{"compound": "Cu3In3Sb2", "space_group": "Pmm2", "method": "TPSS", "density of states within about 0.2 eV of the Fermi level [states/eV per atom]": 0.389}
{"compound": "MnFePd6", "space_group": "P4/mmm", "method": "revPBE", "density of states within about 0.2 eV of the Fermi level [states/eV per atom]": 0.716, "spin polarisation near the Fermi level [%]": -18.51, "largest spin moment on one atom [μB]": 3.901}
{"compound": "WReS4", "system": "nanosheet, both in-plane lattice constants changed by +1%", "method": "MS2", "density of states within about 0.2 eV of the Fermi level [states/eV per atom]": 0.491}
{"compound": "TaNbW5Mo", "space_group": "R3m", "system": "ε_biax = +1.6% in the (0001) plane, all other strains zero", "method": "DFT-r2SCAN", "remark": "doubtful", "density of states within about 0.2 eV of the Fermi level [states/eV per atom]": 0.380}
{"compound": "tetragonal CrB", "space_group": "I41/amd", "system": "+4.5% shear strain between [110] and [001]", "method": "DFT-PBEsol", "density of states within about 0.2 eV of the Fermi level [states/eV per atom]": 0.536, "energy relative to the unstrained cell [meV/atom]": 12.46, "shear stress [GPa]": 10.89}
{"compound": "SbTaP2I2", "space_group": "P-6m2", "method": "r2SCAN+rVV10", "density of states within about 0.2 eV of the Fermi level [states/eV per atom]": 0.438}
{"compound": "CaCu5-type YCo5", "system": "(0001)-plane biaxial strain: -1%", "method": "vdW-DF-C09", "density of states within about 0.2 eV of the Fermi level [states/eV per atom]": 1.635, "spin polarisation near the Fermi level [%]": -67.70, "largest spin moment on one atom [μB]": 1.349, "experiment": "unstrained YCo5 (P6/mmm): ordered moment 1.72 μB (for Co, polarized neutron diffraction)"}
{"compound": "V6GaPb", "space_group": "Pm-3", "method": "DFT-PBEsol", "density of states within about 0.2 eV of the Fermi level [states/eV per atom]": 1.530, "spin polarisation near the Fermi level [%]": -25.65, "largest spin moment on one atom [μB]": 0.249}